DFT (LDA) predicts that bismuth on the aluminum site (site 1 of 2) in rhombohedral Al4C3 (substitution level 1/28) has a calculated widest gap near the Fermi level of 1.208 eV and a calculated gap between filled and empty levels of 0.000 eV. When undoped Al4C3 (R-3m) is measured, the band gap is 3.0 eV (approximate value).
DFT-HSE06 gives a neutral In vacancy (site 4 of 4) in In2AlPAs2 in P1 (24-atom cell) a calculated widest gap near the Fermi level of 1.248 eV and a calculated gap between filled and empty levels of 0.000 eV.
DFT-HSE06 gives a V_Cl^0 center (site 2 of 2) in monoclinic BrCl2Cs4H in P2/m, No. 10 (32-atom supercell) a calculated widest gap near the Fermi level of 2.768 eV, a calculated gap between filled and empty levels of 0.696 eV, a net spin moment of the cell of 1 μB and a largest spin moment on one atom of 0.017 μB.
DD-PBE0 predicts that an In_Ga^0 center (site 2 of 2) in monoclinic Al3Ga2InSb6 in Cm, No. 8 (36-atom supercell) has a calculated widest gap near the Fermi level of 0.872 eV and a calculated gap between filled and empty levels of 0.872 eV.
DFT-HSE06 gives MgCd2HgTe4 in Pm a calculated widest gap near the Fermi level of 1.266 eV and a calculated gap between filled and empty levels of 1.266 eV.
HISS gives a neutral Hf vacancy in HfSiC2 in P-4m2 (32-atom cell) a calculated widest gap near the Fermi level of 1.585 eV and a calculated gap between filled and empty levels of 1.585 eV.
DFT-HSE06 predicts that monoclinic CdMgO3Zn in C2/m, No. 12 has a calculated widest gap near the Fermi level of 2.235 eV and a calculated gap between filled and empty levels of 2.235 eV.
evGW0@r2SCAN predicts that a Na_Cu center in chalcopyrite copper gallium diselenide (1/8 substitution) has a calculated widest gap near the Fermi level of 0.843 eV and a calculated gap between filled and empty levels of 0.843 eV. Measurements on undoped CuGaSe2 (chalcopyrite, I-42d) find a band gap of 1.7 eV (298 K).
DFT-HSE06 predicts that a Zn_Cu center in tetragonal Cs5CuO2Te in P4/mmm, No. 123 (1/4 substitution) has a calculated widest gap near the Fermi level of 1.336 eV and a largest spin moment on one atom of 0.038 μB.
HSE06+D3(BJ) gives an As_Te center (6-fold site) in rhombohedral O9Te4 in R-3, No. 148 (1/8 substitution) a calculated widest gap near the Fermi level of 3.330 eV and a calculated gap between filled and empty levels of 0.000 eV.
HSE12s predicts that a Sc_Y center (site 1 of 2) in orthorhombic Y2Te3 (yttrium(III) telluride) in Fddd, No. 70 (1/16 substitution) has a calculated widest gap near the Fermi level of 1.238 eV and a calculated gap between filled and empty levels of 1.238 eV.
LC-ωPBE predicts that a neutral Cl vacancy in H6CoN2Cl2 in Imma (44-atom cell) has a calculated widest gap near the Fermi level of 6.440 eV, a calculated gap between filled and empty levels of 6.440 eV, a net spin moment of the cell of 5 μB and a largest spin moment on one atom of 1.790 μB.
SOGGA predicts that a Se_Te center (site 2 of 2) in orthorhombic Al2SrTe4 in Cccm, No. 66 (1/24 substitution) has a calculated widest gap near the Fermi level of 1.350 eV and a calculated gap between filled and empty levels of 1.350 eV.
DFT-HSE06 gives an O_As center in cubic AsIrTe in P2_13, No. 198 (1/8 substitution) a calculated widest gap near the Fermi level of 0.420 eV and a calculated gap between filled and empty levels of 0.000 eV.
DFT-r2SCAN gives P substituting for N (next to 2 Ga, 3 Sc and 1 Y) in Y3Sc2GaN6 in Cm (1 in 18) a calculated widest gap near the Fermi level of 1.045 eV and a calculated gap between filled and empty levels of 1.045 eV.
DFT-PBEsol gives a Ni_Li^0 center in rhombohedral F3LiNi in R-3, No. 148 (40-atom supercell) (remark: doubtful: the moment doesn't fit the electron count, so bands are partly filled on this k-mesh) a calculated widest gap near the Fermi level of 1.043 eV and a calculated gap between filled and empty levels of 0.000 eV.
r2SCANh predicts that monoclinic GeO8S2 in C2/m, No. 12 has a calculated widest gap near the Fermi level of 5.461 eV and a calculated gap between filled and empty levels of 5.461 eV.
DFT-HSE06 predicts that a Cl_S center in tetragonal ordered Li2S0.5Se0.5 in P4/mmm, No. 123 (1/4 substitution) has a calculated widest gap near the Fermi level of 3.592 eV and a calculated gap between filled and empty levels of 0.000 eV.
PBE0 predicts that a neutral Ga-on-In antisite (site 1 of 3) in In3Ga2P4Sb in P1 (40-atom cell) has a calculated widest gap near the Fermi level of 1.815 eV and a calculated gap between filled and empty levels of 1.815 eV.
GW (G0W0 from r2SCAN) gives davemaoite (calcium metasilicate) in Pm-3m, No. 221 a calculated widest gap near the Fermi level of 6.671 eV and a calculated gap between filled and empty levels of 6.671 eV.
DSH gives YAgHfS4 in Imma a calculated widest gap near the Fermi level of 2.066 eV and a calculated gap between filled and empty levels of 2.066 eV.
DFT-r2SCAN predicts that a V_H^0 center in trigonal potassium hexahydridosilicate (54-atom supercell) has a calculated widest gap near the Fermi level of 1.774 eV and a calculated gap between filled and empty levels of 0.293 eV.
DFT (LDA) gives an O_F center in tetragonal LiF (lithium fluoride) in I4/mmm, No. 139 (-1.6% equibiaxial strain parallel to (001), O doping level 12.5%) (remark: doubtful: the cells may differ in a second way, such as a distortion that only some of them made, so their differences needn't come from the stated change) a calculated widest gap near the Fermi level of 7.399 eV and a calculated gap between filled and empty levels of 0.000 eV. Experiment gives undoped LiF (Fm-3m) a band gap of 14.2 eV (bulk).
HSE06+D3(BJ) gives a neutral In vacancy (site 2 of 4) in In4Ga2Se5S in P3m1 (36-atom cell) a calculated widest gap near the Fermi level of 0.946 eV, a calculated gap between filled and empty levels of 0.000 eV, a net spin moment of the cell of 1 μB and a largest spin moment on one atom of 0.201 μB.
DFT-HSE06 predicts that triclinic FeHO2 in P1, No. 1 has a calculated widest gap near the Fermi level of 3.386 eV, a calculated gap between filled and empty levels of 3.386 eV and a largest spin moment on one atom of 4.120 μB. In the lab, FeHO2 (Pnma) shows an ordered moment of 3.8 μB (powder, for Fe, quoted from Bocquet and Kennedy).
HSE06+D3(BJ) gives a Br_Se center in trigonal ordered PtS1.6Se0.4 in P-3m1, No. 164 (1/6 substitution) a calculated widest gap near the Fermi level of 0.879 eV and a calculated gap between filled and empty levels of 0.000 eV.
DFT-HSE06 predicts that a neutral S interstitial in Pb4SSe3 in Pmm2 (32-atom cell) has a calculated widest gap near the Fermi level of 0.607 eV and a calculated gap between filled and empty levels of 0.607 eV.
SCAN gives tetragonal Cu6TaTe8V in P-4m2, No. 115 a calculated widest gap near the Fermi level of 0.808 eV and a calculated gap between filled and empty levels of 0.808 eV.
HISS+SOC predicts that Al substituting for Ga (site 5 of 7) in Ga7P3As3Sb in R3m (1 in 21) has a calculated widest gap near the Fermi level of 0.706 eV and a calculated gap between filled and empty levels of 0.706 eV.
DFT-HSE06 gives a Ge_Ag center (site 2 of 2) in orthorhombic Ag3PSe4 in Pmn2_1, No. 31 (1/12 substitution) a calculated widest gap near the Fermi level of 0.894 eV and a calculated gap between filled and empty levels of 0.000 eV.
DFT (LDA) predicts that H substituting for F in BaSrAg2Te2F2 in P4mm (1 in 8) has a calculated widest gap near the Fermi level of 1.433 eV and a calculated gap between filled and empty levels of 1.433 eV.
DFT-HSE06 predicts that a V_Cd^0 center in monoclinic AlCdCuS3 in Cm, No. 8 (36-atom supercell) has a calculated widest gap near the Fermi level of 2.046 eV and a calculated gap between filled and empty levels of 0.000 eV.